* Fe₂(SeO₃)₃ (P6₃/m, No. 176): HSE06+D3 (remark: D3 may have made this false; in its own antiferromagnetic order) magnetic moment 0.0 μB/atom
* NaMnF3 (Pnma): SCAN (remark: in its own antiferromagnetic order) magnetic moment 0.0 μB/atom
* C14 HfMn₂ (P6₃/mmc, No. 194): MS2 magnetic moment 0.2 μB/atom
* ilmenite FeTiO₃ (R3̄, No. 148): vdW-DF-cx magnetic moment 0.8 μB/atom
* h-LuMnO₃ (P6₃cm, No. 185): vdW-DF-cx magnetic moment 0.3 μB/atom
* fluorite EuF₂: AM05 magnetic moment 2.3 μB/atom
* FeGe(OH)₆ (P1, No. 1): LAK magnetic moment 0.1 μB/atom
* C14 GdRu₂: r2SCAN+D4 magnetic moment 2.1 μB/atom [observed: saturation moment per atom = 2.1 μB (MgZn2 type, 0 K)]
* half-Heusler MnPtSn (F-43m): GGA-PBEsol magnetic moment 1.2 μB/atom [observed: saturation moment per atom = 1.14 μB (C1b)]
* spinel CdFe2O4 (Fd-3m): r2SCANh (remark: in its own antiferromagnetic order) magnetic moment 0.0 μB/atom
* Cs2CuCl4 (Pnma): r2SCANh magnetic moment 0.1 μB/atom [observed: Cs2CuCl4 (I4/mmm): saturation moment per atom = 0.1457 μB (along c, 2 K, magnetometry)]
* Heusler Mn₂VGa: vdW-DF3-opt2 magnetic moment 0.5 μB/atom [observed: saturation moment per atom = 0.47 μB (polycrystal, 5 K, magnetometry)]